We ran r2SCAN meta-GGA on a neutral O vacancy (site 7 of 8) in Cd3Ga2GeO8 (space group Cm) (28-atom cell) and found that its avg. 1NN radial relaxation around the defect (+ outward, − inward) is -0.065 Å and its max. displacement of host atoms is 0.478 Å. We ran PBEsol+DMFT on CuO6Ta2 (100) (space group #2) (10.9 Å thick) (remark: not the ground state) and found that its largest screened d-shell local moment in the paramagnetic phase is 0.859 Bohr magnetons and its largest equal-time local magnetic moment of any d shell is 0.944 Bohr magnetons. When Hf substituting for Y in Y2Al3Si2 (space group C2/m) (1 in 8) is calculated with r2SCAN+SOC, the average DOS within approximately ±0.4 eV of the Fermi level is 0.259 states/eV per atom. We ran GGA-PBEsol on the (100) surface of PbSnSe2 (space group P4/nmm) (6.5 Å film) and found that its electron affinity (EA) is 4.09 eV. We ran GGA-PBEsol on a (100) film of Au8Ag3 (about 13 Å thick ({510} on the underlying cubic axes), with Pt for the outermost Au) and found that its average DOS within approximately ±0.2 eV of the Fermi level is 0.314 states/eV per atom. When the (100) surface of AgIn2PSe2 (space group I-4m2) (8.4 Å film) is calculated with GGA-PBEsol, the ionization energy is 4.60 eV. When CoRh4 (110) (space group #87) (12.5 Å thick) is calculated with vdW-DF-C09, the average DOS within approximately ±0.2 eV of the Fermi level is 1.685 states/eV per atom, the near-EF spin polarization is -9.91 % and the highest spin moment of any atom is 1.693 Bohr magnetons. We ran HSE06 hybrid DFT on AlGaIn3P6Sc (space group #5) and found that its average volume per atom is 23.9 Å^3/atom. We ran GGA-PBEsol on Au4HfMg3 (110) (space group #123) (9.1 Å thick) and found that its calculated band gap is 0.00 eV. When Ir2SiZr (001) (space group #63) (3.4 Å thick) is calculated with HSE06 hybrid DFT, the average DOS within approximately ±0.2 eV of the Fermi level is 0.940 states/eV per atom. We ran MVS on BiLiSr (100) (space group #129) (7.2 Å thick) and found that its ionization energy is 3.25 eV. We ran HSE06 hybrid DFT on the (11-20) surface of Ba2Zn2O2SeTe (space group P3m1) (8.4 Å film) and found that its mean nearest-neighbour distance is 2.161 Å, its separation of the film's two opposite outermost atomic planes is 7.060 Å and its shortest interatomic distance is 1.837 Å. We ran HISS on the Rb(Ba) defect in BaO7P2Zn (space group #2) (site fraction 1/4) (remark: doubtful: the cell isn't fully relaxed) and found that its calculated width of the largest electronic gap close to EF is 5.121 eV, its calculated occupied-unoccupied gap is 2.255 eV, its net spin magnetisation per cell is 1 Bohr magnetons and its highest spin moment of any atom is 0.673 Bohr magnetons. When Fe2Mn2Ni5Pt4 (space group #8) is calculated with PET-OMat-S (machine-learned potential), the average volume per atom is 13.0 Å^3/atom. We ran r2SCAN meta-GGA on Hf3In2PdPt2Zn (space group #38) and found that its lattice parameter a is 3.434 Å, its b lattice parameter is 12.95 Å, its lattice constant c is 7.437 Å, its density is 13.33 g cm⁻³, its mean nearest-neighbour distance is 2.690 Å and its shortest interatomic distance is 2.559 Å. When the V(As) (q = 0) defect in AlAsZr4 (space group #124) (relative to the pure elements, supercell of 24 atoms) is calculated with GGA-PBEsol, the defect formation energy is 3.53 eV. We ran MS0 on MnO6SnY2 (space group #146) and found that its calculated width of the largest electronic gap close to EF is 1.558 eV and its calculated occupied-unoccupied gap is 1.558 eV. When the Cl(N) defect in wurtzite InN (space group #186) (site fraction 1/18) is calculated with HSE06 hybrid DFT, the calculated width of the largest electronic gap close to EF is 0.330 eV and the calculated occupied-unoccupied gap is 0.000 eV. When undoped InN (P63mc) is measured, the band gap is 0.7 eV (photoluminescence). When the (110) surface of VCr3 (space group Cmcm) (9.3 Å film) is calculated with HSE06 hybrid DFT, the calculated band gap is 0.00 eV. We ran vdW-DF-cx on AuPtW (101) (space group #129) (8.1 Å thick) and found that its average DOS within approximately ±0.2 eV of the Fermi level is 0.634 states/eV per atom. We ran GAM on a neutral N vacancy in Ti2GeN (space group R-3m) (28-atom cell, from the pure elements) (remark: doubtful: it includes the strain energy of another functional's geometry) and found that its defect formation energy is 2.35 eV. When BO2SeY (space group #36) is calculated with vdW-DF, the calculated band gap is 2.48 eV. Experiment gives it a band gap of 3.45 eV (optical). We ran LDA+U on Cl substituting for F in HfVF6 (space group Fm-3m) (16.7% Cl) and found that its net spin magnetisation per cell is 3 Bohr magnetons and its highest spin moment of any atom is 2.247 Bohr magnetons. When BPd6Y2 (0001) (space group #166) (13.9 Å thick) is calculated with HSE06 hybrid DFT, the average DOS within approximately ±0.2 eV of the Fermi level is 0.383 states/eV per atom.